Computed values

Q: What does a calculation of effective masses (r²SCAN on HSE06's structure, without spin-orbit coupling) give for PbSb2O6 [P-31m]?
A: The minimum eigenvalue of the hole effective-mass tensor is 0.51 m_0, the effective hole mass m$_{h}$* along the direction of largest mass is 0.94 m_0, the energy separation to the next band at the valence band maximum is 1.46 eV, the smallest vertical gap to the next band up among states near the conduction band edge is 2.68 eV and the minimum splitting between the top two valence bands near the VBM is 1.28 eV.

Q: What does a calculation of effective masses (r²SCAN on HSE06's structure, without spin-orbit coupling) give for ThHfN2Te [I4mm]?
A: The minimum eigenvalue of the hole effective-mass tensor is 0.38 m_0, the effective hole mass m$_{h}$* along the direction of largest mass is 0.76 m_0, the energy separation to the next band at the valence band maximum is 0.00 eV, the smallest vertical gap to the next band up among states near the conduction band edge is 1.27 eV, the minimum splitting between the top two valence bands near the VBM is 0.00 eV and the larger of the average electron and hole effective masses in r2SCAN is 1.47 m_0.

Task: estimate the a calculation of effective masses (r²SCAN on HSE06's structure, without spin-orbit coupling) result for LiMgInTeO$_{6}$ [R3].
Answer: minimum eigenvalue of the hole effective-mass tensor 4.68 m_0, effective hole mass m$_{h}$* along the direction of largest mass 8.95 m_0, energy separation to the next band at the valence band maximum 0.13 eV, min[E$_{CB2}$(k) − E$_{CB1}$(k)] for k near the CBM (r2SCAN) 4.37 eV and minimum splitting between the top two valence bands near the VBM 0.00 eV

Q: What does r²SCAN+rVV10 give for WSeS [P-3m1]?
A: The minimum eigenvalue of the hole effective-mass tensor is 0.67 m_0, the effective hole mass m$_{h}$* along the direction of largest mass is 1.57 m_0, the density of states effective mass of holes m$_{dh}$ is 0.84 m_0, the energy separation to the next band at the valence band maximum is 1.13 eV, the minimum splitting between the top two valence bands near the VBM is 0.54 eV and the energy separation between the VBM and the opposite-spin valence band edge is 0.00 eV.

Q: What does a calculation of effective masses (r²SCAN on HSE06's structure, without spin-orbit coupling) give for Ga$_{4}$AlSbP$_{4}$ [Cm]?
A: The minimum eigenvalue of the hole effective-mass tensor is 0.12 m_0, the effective hole mass m$_{h}$* along the direction of largest mass is 18.14 m_0, the energy separation to the next band at the valence band maximum is 1.29 eV, the smallest vertical gap to the next band up among states near the conduction band edge is 0.16 eV, the minimum splitting between the top two valence bands near the VBM is 0.43 eV and the larger of the average electron and hole effective masses in r2SCAN is 0.35 m_0.

Q: What does a calculation of effective masses (r²SCAN on HSE06's structure, without spin-orbit coupling) give for YAgSe2 [P3m1]?
A: The minimum eigenvalue of the hole effective-mass tensor is 0.50 m_0, the effective hole mass m$_{h}$* along the direction of largest mass is 1.19 m_0, the energy separation to the next band at the valence band maximum is 0.00 eV, the smallest vertical gap to the next band up among states near the conduction band edge is 0.68 eV and the minimum splitting between the top two valence bands near the VBM is 0.00 eV.

Task: estimate the a calculation of effective masses (r²SCAN on HSE06's structure, without spin-orbit coupling) result for Cu$_{2}$ZnSnSe$_{3}$S [P1].
Answer: minimum eigenvalue of the hole effective-mass tensor 0.44 m_0, effective hole mass m$_{h}$* along the direction of largest mass 1.30 m_0, energy separation to the next band at the valence band maximum 0.07 eV, smallest vertical gap to the next band up among states near the conduction band edge 1.69 eV, minimum splitting between the top two valence bands near the VBM 0.01 eV and larger of the average electron and hole effective masses in r2SCAN 0.71 m_0

Task: estimate the a calculation of effective masses (r²SCAN on HSE06+D3's structure, without spin-orbit coupling) result for WMo$_{2}$Te$_{6}$ [R3m].
Answer: minimum eigenvalue of the hole effective-mass tensor 1.32 m_0, effective hole mass m$_{h}$* along the direction of largest mass 27.73 m_0, energy separation to the next band at the valence band maximum 0.10 eV, smallest vertical gap to the next band up among states near the conduction band edge 0.34 eV and minimum splitting between the top two valence bands near the VBM 0.02 eV

Task: estimate the a calculation of effective masses (r²SCAN on HSE06's structure, without spin-orbit coupling) result for Cs$_{2}$MgSnH$_{6}$ [Fm$\bar{3}$m].
Answer: minimum eigenvalue of the hole effective-mass tensor 0.46 m_0, effective hole mass m$_{h}$* along the direction of largest mass 0.46 m_0, energy separation to the next band at the valence band maximum 2.14 eV, smallest vertical gap to the next band up among states near the conduction band edge 2.63 eV, minimum splitting between the top two valence bands near the VBM 2.04 eV and magnitude of the exchange splitting of the conduction band edge 0.00 eV

Q: What does a calculation of effective masses (r²SCAN on HSE06's structure, without spin-orbit coupling) give for Li$_{2}$TlAlS$_{4}$ [I$\bar{4}$]?
A: The minimum eigenvalue of the hole effective-mass tensor is 1.26 m_0, the effective hole mass m$_{h}$* along the direction of largest mass is 1.64 m_0, the energy separation to the next band at the valence band maximum is 0.00 eV, the min[E$_{CB2}$(k) − E$_{CB1}$(k)] for k near the CBM (r2SCAN) is 1.77 eV, the minimum splitting between the top two valence bands near the VBM is 0.00 eV and the magnitude of the exchange splitting of the conduction band edge is 0.00 eV.

Q: What does a calculation of effective masses (r²SCAN on HSE06's structure, without spin-orbit coupling) give for Li5AgAs2 [Pmmn]?
A: The minimum eigenvalue of the hole effective-mass tensor is 0.11 m_0, the effective hole mass m$_{h}$* along the direction of largest mass is 3.01 m_0, the energy separation to the next band at the valence band maximum is 0.20 eV, the smallest vertical gap to the next band up among states near the conduction band edge is 1.45 eV, the minimum splitting between the top two valence bands near the VBM is 0.07 eV and the larger of the average electron and hole effective masses in r2SCAN is 0.30 m_0.

Task: estimate the a calculation of effective masses (r²SCAN on HSE06's structure, without spin-orbit coupling) result for TlNbO$_{4}$ [P2/c].
Answer: minimum eigenvalue of the hole effective-mass tensor 1.47 m_0, effective hole mass m$_{h}$* along the direction of largest mass 3.23 m_0, energy separation to the next band at the valence band maximum 0.11 eV, smallest vertical gap to the next band up among states near the conduction band edge 0.20 eV and minimum splitting between the top two valence bands near the VBM 0.00 eV

Task: estimate the a calculation of effective masses (r²SCAN on HSE06's structure, without spin-orbit coupling) result for AlSn$_{2}$TaO$_{6}$ [R3].
Answer: minimum eigenvalue of the hole effective-mass tensor 0.43 m_0, effective hole mass m$_{h}$* along the direction of largest mass 0.81 m_0, energy separation to the next band at the valence band maximum 1.90 eV, smallest vertical gap to the next band up among states near the conduction band edge 0.14 eV, minimum splitting between the top two valence bands near the VBM 1.80 eV and magnitude of the exchange splitting of the conduction band edge 0.00 eV

In experiments on WS2 (single layer, P63/mmc), the hole mass is 0.4 m_e (monolayer, film, 110 K, ARPES).
Task: estimate the a calculation of effective masses (r²SCAN on HSE06+D3's structure, without spin-orbit coupling) result for WS$_{2}$ [R3m].
Answer: minimum eigenvalue of the hole effective-mass tensor 0.51 m_0, effective hole mass m$_{h}$* along the direction of largest mass 0.77 m_0, energy separation to the next band at the valence band maximum 2.57 eV, smallest vertical gap to the next band up among states near the conduction band edge 1.12 eV and minimum splitting between the top two valence bands near the VBM 2.46 eV

Task: estimate the a calculation of effective masses (r²SCAN on HSE06's structure, without spin-orbit coupling) result for RaAc2Sn2GeO10 [P4/mmm].
Answer: minimum eigenvalue of the hole effective-mass tensor 1.34 m_0, energy separation to the next band at the valence band maximum 0.00 eV, smallest vertical gap to the next band up among states near the conduction band edge 0.81 eV and minimum splitting between the top two valence bands near the VBM 0.00 eV

Q: What does a calculation of effective masses (r²SCAN on HSE06's structure, without spin-orbit coupling) give for Mg$_{3}$Al$_{2}$O$_{6}$ [C2/m]?
A: The minimum eigenvalue of the hole effective-mass tensor is 0.82 m_0, the effective hole mass m$_{h}$* along the direction of largest mass is 8.57 m_0, the energy separation to the next band at the valence band maximum is 0.66 eV, the smallest vertical gap to the next band up among states near the conduction band edge is 3.18 eV and the minimum splitting between the top two valence bands near the VBM is 0.14 eV.

Task: estimate the a calculation of effective masses (r²SCAN on HSE06's structure, without spin-orbit coupling) result for Sr$_{2}$GeO$_{4}$ [I4/mmm].
Answer: minimum eigenvalue of the hole effective-mass tensor 1.00 m_0, effective hole mass m$_{h}$* along the direction of largest mass 2.83 m_0, energy separation to the next band at the valence band maximum 0.12 eV, smallest vertical gap to the next band up among states near the conduction band edge 2.07 eV and minimum splitting between the top two valence bands near the VBM 0.04 eV

Q: What does a calculation of effective masses (r²SCAN on HSE06's structure, without spin-orbit coupling) give for Ba$_{2}$InTaO$_{6}$ [Fm$\bar{3}$m]?
A: The minimum eigenvalue of the hole effective-mass tensor is 2.13 m_0, the effective hole mass m$_{h}$* along the direction of largest mass is 2.13 m_0, the energy separation to the next band at the valence band maximum is 0.00 eV, the smallest vertical gap to the next band up among states near the conduction band edge is 0.00 eV and the minimum splitting between the top two valence bands near the VBM is 0.00 eV.

Q: What does a calculation of effective masses (r²SCAN on HSE06's structure, without spin-orbit coupling) give for monoclinic InTaO$_{4}$?
A: The minimum eigenvalue of the hole effective-mass tensor is 2.50 m_0, the effective hole mass m$_{h}$* along the direction of largest mass is 3.25 m_0, the energy separation to the next band at the valence band maximum is 0.26 eV, the smallest vertical gap to the next band up among states near the conduction band edge is 0.13 eV and the minimum splitting between the top two valence bands near the VBM is 0.02 eV.

Task: estimate the a calculation of effective masses (r²SCAN on HSE06's structure, without spin-orbit coupling) result for NaBa$_{3}$SbO$_{6}$ [R$\bar{3}$c].
Answer: minimum eigenvalue of the hole effective-mass tensor 2.53 m_0, effective hole mass m$_{h}$* along the direction of largest mass 3.91 m_0, energy separation to the next band at the valence band maximum 0.13 eV, smallest vertical gap to the next band up among states near the conduction band edge 0.64 eV, minimum splitting between the top two valence bands near the VBM 0.00 eV and magnitude of the exchange splitting of the conduction band edge 0.00 eV

Q: What does a calculation of effective masses (r²SCAN on HSE06's structure, without spin-orbit coupling) give for NaGaO2 [Pna21]?
A: The minimum eigenvalue of the hole effective-mass tensor is 2.77 m_0, the effective hole mass m$_{h}$* along the direction of largest mass is 10.93 m_0, the energy separation to the next band at the valence band maximum is 0.04 eV, the smallest vertical gap to the next band up among states near the conduction band edge is 3.40 eV and the minimum splitting between the top two valence bands near the VBM is 0.00 eV.

Q: What does a calculation of effective masses (r²SCAN on HSE06's structure, without spin-orbit coupling) give for Na$_{3}$AuO [Pm$\bar{3}$m]?
A: The minimum eigenvalue of the hole effective-mass tensor is 1.36 m_0, the effective hole mass m$_{h}$* along the direction of largest mass is 1.36 m_0, the energy separation to the next band at the valence band maximum is 0.30 eV, the smallest vertical gap to the next band up among states near the conduction band edge is 3.91 eV, the minimum splitting between the top two valence bands near the VBM is 0.21 eV and the larger of the average electron and hole effective masses in r2SCAN is 1.36 m_0.

Q: What does a calculation of effective masses (r²SCAN on HSE06's structure, without spin-orbit coupling) give for CaSn$_{2}$N$_{2}$ [P$\bar{3}$m1]?
A: The minimum eigenvalue of the hole effective-mass tensor is 0.22 m_0, the effective hole mass m$_{h}$* along the direction of largest mass is 2.40 m_0, the energy separation to the next band at the valence band maximum is 1.22 eV, the smallest vertical gap to the next band up among states near the conduction band edge is 0.17 eV, the minimum splitting between the top two valence bands near the VBM is 1.12 eV and the larger of the average electron and hole effective masses in r2SCAN is 0.87 m_0.

Task: estimate the r²SCAN+rVV10 result for ZnGe$_{4}$S$_{5}$ [P3m1].
Answer: minimum eigenvalue of the hole effective-mass tensor 0.52 m_0, effective hole mass m$_{h}$* along the direction of largest mass 1.18 m_0, density of states effective mass of holes m$_{dh}$ 2.07 m_0, energy separation to the next band at the valence band maximum 0.54 eV, minimum splitting between the top two valence bands near the VBM 0.11 eV and energy separation between the VBM and the opposite-spin valence band edge 0.00 eV

Task: estimate the a calculation of effective masses (r²SCAN on HSE06+D3's structure, without spin-orbit coupling) result for SiAsH [P3m1].
Answer: minimum eigenvalue of the hole effective-mass tensor 0.30 m_0, effective hole mass m$_{h}$* along the direction of largest mass 1.56 m_0, energy separation to the next band at the valence band maximum 0.24 eV, smallest vertical gap to the next band up among states near the conduction band edge 1.24 eV and minimum splitting between the top two valence bands near the VBM 0.15 eV

Q: What does a calculation of effective masses (r²SCAN on HSE06's structure, without spin-orbit coupling) give for NaMgAs [Pnma]?
A: The minimum eigenvalue of the hole effective-mass tensor is 0.52 m_0, the effective hole mass m$_{h}$* along the direction of largest mass is 1.73 m_0, the energy separation to the next band at the valence band maximum is 0.17 eV, the smallest vertical gap to the next band up among states near the conduction band edge is 0.80 eV, the minimum splitting between the top two valence bands near the VBM is 0.00 eV and the larger of the average electron and hole effective masses in r2SCAN is 0.94 m_0.

Q: What does a calculation of effective masses (r²SCAN on HSE06's structure, without spin-orbit coupling) give for MgCdTi2O6 [R3]?
A: The minimum eigenvalue of the hole effective-mass tensor is 1.39 m_0, the effective hole mass m$_{h}$* along the direction of largest mass is 2.40 m_0, the energy separation to the next band at the valence band maximum is 0.27 eV, the smallest vertical gap to the next band up among states near the conduction band edge is 0.14 eV and the minimum splitting between the top two valence bands near the VBM is 0.04 eV.

Q: What does a calculation of effective masses (r²SCAN on HSE06+D3's structure, without spin-orbit coupling) give for Zn$_{3}$Se$_{2}$Br$_{2}$ [Pmc2$_{1}$]?
A: The minimum eigenvalue of the hole effective-mass tensor is 0.28 m_0, the energy separation to the next band at the valence band maximum is 0.21 eV, the smallest vertical gap to the next band up among states near the conduction band edge is 0.82 eV and the minimum splitting between the top two valence bands near the VBM is 0.13 eV.

Q: What does a calculation of effective masses (r²SCAN on HSE06+D3's structure, without spin-orbit coupling) give for InSbS$_{3}$ [Pnma]?
A: The minimum eigenvalue of the hole effective-mass tensor is 0.74 m_0, the effective hole mass m$_{h}$* along the direction of largest mass is 4.55 m_0, the energy separation to the next band at the valence band maximum is 0.11 eV, the smallest vertical gap to the next band up among states near the conduction band edge is 0.35 eV, the minimum splitting between the top two valence bands near the VBM is 0.00 eV and the magnitude of the exchange splitting of the conduction band edge is 0.00 eV.

Task: estimate the a calculation of effective masses (r²SCAN on HSE06's structure, without spin-orbit coupling) result for K$_{2}$PdCl$_{4}$ [P4/mmm].
Answer: minimum eigenvalue of the hole effective-mass tensor 1.60 m_0, effective hole mass m$_{h}$* along the direction of largest mass 31.03 m_0, energy separation to the next band at the valence band maximum 0.34 eV, smallest vertical gap to the next band up among states near the conduction band edge 4.05 eV, minimum splitting between the top two valence bands near the VBM 0.00 eV and r2SCAN-calculated heaviest directional mass among electrons and holes 31.03 m_0

Task: estimate the a calculation of effective masses (r²SCAN on HSE06's structure, without spin-orbit coupling) result for rhombohedral LaAlO$_{3}$.
Answer: minimum eigenvalue of the hole effective-mass tensor 1.46 m_0, effective hole mass m$_{h}$* along the direction of largest mass 2.05 m_0, energy separation to the next band at the valence band maximum 0.92 eV, smallest vertical gap to the next band up among states near the conduction band edge 0.00 eV and minimum splitting between the top two valence bands near the VBM 0.01 eV

Task: estimate the a calculation of effective masses (r²SCAN on HSE06's structure, without spin-orbit coupling) result for ilmenite-type LiAsO$_{3}$.
Answer: minimum eigenvalue of the hole effective-mass tensor 3.14 m_0, effective hole mass m$_{h}$* along the direction of largest mass 7.00 m_0, energy separation to the next band at the valence band maximum 0.14 eV, smallest vertical gap to the next band up among states near the conduction band edge 1.94 eV and minimum splitting between the top two valence bands near the VBM 0.01 eV